First-principles data

* orthorhombic Ge2STe [Pmn21]: LDA softest optical mode frequency at q = 0 (negative if unstable) 35.42 cm^-1
* hexagonal Ta6As5P [P-62m]: MACE-MPA-0 (machine-learned potential) softest optical mode frequency at q = 0 (negative if unstable) 88.02 cm^-1
* LiZrBi [P4/nmm]: PBEsol softest optical mode frequency at q = 0 (negative if unstable) 42.61 cm^-1
* tetragonal RuAl2 [I4/mmm], +2.25% strain along [001], no Poisson relaxation: PET-OMAD-S (machine-learned potential) softest optical mode frequency at q = 0 (negative if unstable) 220.1 cm^-1
* anticotunnite Li2O, ε_biax = +1.2% in the (001) plane: PBEsol softest optical mode frequency at q = 0 (negative if unstable) 158.1 cm^-1, orientationally averaged electronic relative permittivity ε_r,∞ 3.101, long-wavelength index of refraction (isotropic average) 1.761; vs experiment: unstrained Li2O (Fm-3m): electronic permittivity 2.68 (infrared reflectivity); unstrained Li2O (antifluorite (C1), Fm-3m): refractive index 1.644 (at 589 nm)
* tetragonal NaBaTeF [P4/nmm]: PBEsol softest optical mode frequency at q = 0 (negative if unstable) 62.66 cm^-1, orientationally averaged electronic relative permittivity ε_r,∞ 4.708, long-wavelength index of refraction (isotropic average) 2.170, birefringence (n_e − n_o) -0.130
* NaScRuH6 [F-43m]: PET-OMAD-S (machine-learned potential) softest optical mode frequency at q = 0 (negative if unstable) 173.1 cm^-1
* Cu2HfS3 [P21/m]: r²SCAN softest optical mode frequency at q = 0 (negative if unstable) 36.78 cm^-1